Calculated properties

compound, symmetry, system, theory, remark, result, experiment
tetragonal ScInN2, "P4mm, No. 99", -, r²SCAN, -, lattice constant a 3.236 Å; c-axis length 13.78 Å, -
Ir6InAl, P4/mmm, "Co substituting for Ir (next to 4 In and 8 Ir), 1 in 24", MACE-MPA-0 (machine-learned potential), -, substitutional energy 0.22 eV, -
tetragonal Zn4S3Te, "I-42m, No. 121", -, SevenNet-l3i5 (machine-learned potential), -, cell volume per atom 22.4 Å^3/atom, -
rhombohedral LaIrAs2(11-20) surface, "R-3m, No. 166", 6.1 Å film, optB88-vdW, doubtful: it includes the strain energy of another functional's geometry, surface formation energy 1.27 J/m², -
YAgSe2, P-421m, "(100) surface, 6.6 Å film", TASK, -, conduction band minimum below the vacuum level 3.12 eV, -
monoclinic Fe2PtNi4, "Cm, No. 8", -, r²SCAN, -, magnetic moment per atom 1.33 Bohr magnetons per atom, -
Ti3Pt2NiAl3, P-62m, -, BLYP, -, E_f -0.85 eV per atom, -
tetragonal RhCo8, "I4/mmm, No. 139", -, r²SCAN, -, S-wave velocity of the polycrystalline material 3.316 km s⁻¹; Debye temperature from elastic constants 491.0 K, -
15R-silicon carbide, -, "substitutional rhenium impurity at the silicon site (site 4 of 5), 1 in 35", r²SCAN, -, lattice constant a 3.088 Å; c-axis length 37.89 Å; average distance from the dopant site to its 4 nearest neighbors 2.003 Å; change in average atomic volume 0.930 %, -
tetragonal CaAu2Si2(100) surface, "I4/mmm, No. 139", 10.8 Å film, PET-OMat-S (machine-learned potential), -, surface formation energy 0.81 J/m², -
trigonal SrSiV2O8, "P-3, No. 147", -, GAM, doubtful: the cell is unstable against strain in DFT, Hill-averaged shear modulus GH 39.99 GPa; VRH-averaged elastic modulus E 103.9 GPa; elastic tensor component C11 165.5 GPa; elastic tensor component C12 84.17 GPa; elastic tensor component C13 46.14 GPa; elastic tensor component C33 117.8 GPa, -
tetragonal Pb2SeTe(110) surface, "P4/nmm, No. 129", 9.4 Å film, r²SCAN, -, calculated minimum direct energy gap 0.964 eV, "bulk PbSe0.5Te0.5 (alloy, Fm-3m): band gap = 0.3 eV (300 K, optical gap)"
V7Rh, I4/mmm, "(100) surface, 4.2 Å film", HSE, doubtful: it includes the strain energy of another functional's geometry, surface formation energy 2.90 J/m², -
triclinic MnAsSeS3, "P-1, No. 2", -, MACE-MPA-0 (machine-learned potential), doubtful: it includes the strain energy of another functional's geometry, ΔE_mix vs. C2/m MnAsSe4 and C2/m MnAsS4 0.333 meV atom⁻¹, -
NaCrSe2, R3m, "(11-20) surface, 9.3 Å film", r2SCAN+rVV10, doubtful: it includes the strain energy of another functional's geometry, surface formation energy 0.89 J/m², -
Sr2Zn3As2O2, I4/mmm, "(100) surface, 6.1 Å film", vdW-DF-C09, doubtful: it includes the strain energy of another functional's geometry, surface formation energy 1.28 J/m², -